Calculated properties

| Formula | Symmetry | Case | Functional | Remark | Calculated bandgap [eV] | lab value |
|---|---|---|---|---|---|---|
| Sn₂SO | - | free-standing 2D crystal | HSE06@PBE | - | 2.0 | - |
| monoclinic TaNbO₅ | P2/m | - | HSE06@PBE | - | 3.8 | - |
| trigonal Mg₂ZnO₃ | P3̄m1 | - | GGA-PBE | - | 2.9 | - |
| hexagonal LiRuN | P6₃mc | - | PBE0 | - | 1.3 | - |
| trigonal Se | P3221 | - | HSEsol | - | 1.0 | band gap = 1.8 eV (hexagonal selenium, quoted experimental value) |
| tetragonal NaMgSb | P4/nmm | - | HSE06@PBE | - | 1.6 | - |
| rhombohedral Li₂NbSbO₆ | R3 | - | PBE0@PBE | - | 5.4 | - |
| orthorhombic ScGaO₃ | Pnma | +1.5% strain along [001], no Poisson relaxation | r²SCAN | - | 4.6 | - |
| rhombohedral K₂CaC₂O₆ | R3̄m | - | vdW-DF-cx | - | 4.5 | - |
| monoclinic Ir₂PdNiSi₄ | Pm | strained +1.5% in shear between [100] and [010] | GGA-PBE | - | 0.0 | - |
| orthorhombic Pb₂ZrGeO₆ | Amm2 | - | HSE06 | - | 3.6 | - |
| tetragonal Sr₂TiSnO₆ | P4/mmm | strained +1.12% in shear between [001] and [100] | GGA-PBEsol | - | 2.9 | - |
| trigonal GaAlN₂ | P3m1 | (0001) plane strained biaxially by +1% | HSE06@PBE | doubtful: the step to a band edge, which was taken from another method's bands, may not hold here | 4.1 | - |
| Li2HOI | Pnma | - | r²SCAN | - | 5.0 | - |
| hexagonal Li₃N | P6/mmm | (0001) plane strained biaxially by -0.5% | r²SCAN | - | 1.5 | unstrained Li3N (hexagonal alpha-Li3N, P6/mmm): band gap = 2.18 eV (single crystal, optical measurement) |
| monoclinic InGaAl₆N₈ | C2/m | - | HSE06@PBE | - | 3.7 | - |
| rhombohedral MgZnO₂ | R3̄m | - | GW (G0W0@PBEsol) | - | 4.6 | Mg0.5Zn0.5O (alloy): band gap = 4.5 eV (film, metastable solid solution) |
| Al₄TeSe₂S | - | free-standing 2D crystal, +1% in-plane uniaxial strain perpendicular to the shortest lattice vector | PBEsol+D3 | - | 1.4 | - |
| orthorhombic Sc₂InAl₂N₅ | Imm2 | Imm2-type order, 37% pairs of dissimilar atoms | MS2 | - | 1.7 | - |
| orthorhombic In₅P₂As₃ | Imm2 | (010) plane strained biaxially by -1% | r²SCAN | - | 0.4 | In5P2As3 (alloy, F-43m): band gap = 0.79 eV (film, 77 K, photoluminescence) |
| rutile-type WO₂ | - | (001) plane strained biaxially by +2.4% | LDA | - | 0.0 | - |
| HfSnSe4 | P-3m1 | - | HSE06 | - | 0.9 | - |
| ZnAl2P2I2 | C2 | -1% biaxial strain in the (001) plane | HSE06@PBE | - | 1.8 | - |
| rhombohedral In₇P₅As₂ | R3m | (0001) plane strained biaxially by +1.5% | PBE+D3(BJ) | doubtful: so small a gap may close between the k-points | 0.0 | - |
| hexagonal K₃Cl₂Br | P6̄m2 | - | HSE06 | - | 5.5 | - |
| 2H-SiC | P63mc | started as wurtzite | GLLB-SC | - | 3.8 | band gap = 3.2 eV (2H) |
| zinc-blende GaAs | F-43m | - | GGA-PBE | - | 0.5 | band gap = 1.4 eV (zincblende) |
| wurtzite SiGe | P6₃mc | - | HSEsol | - | 0.9 | Si0.5Ge0.5 (alloy, amorphous): optical gap = 1.43 eV (film, hydrogenated a-Si,Ge:H, about 50 at.% Ge, magnetron sputtered, Tauc plot) |
| rhombohedral In₄AlP₅ | R3m | - | PBE0 | - | 2.4 | Al0.2In0.8P (P63mc): band gap = 1.8 eV (nanostructure, 300 K, broad cathodoluminescence peak assigned to the shell) |
| orthorhombic ZrNbN₂ | Imma | under uniaxial strain of +1% in the [100] direction | GGA-PBE | - | 0.0 | - |
| In3AlN4 | Pm | +3% biaxial strain in the (001) plane, other dimensions held | HSE06@PBE | - | 1.1 | - |
| NbW₂S₅Se | - | free-standing 2D crystal, +3% uniaxial strain along the shortest lattice vector | GFN1-xTB (tight binding) | - | 0.0 | - |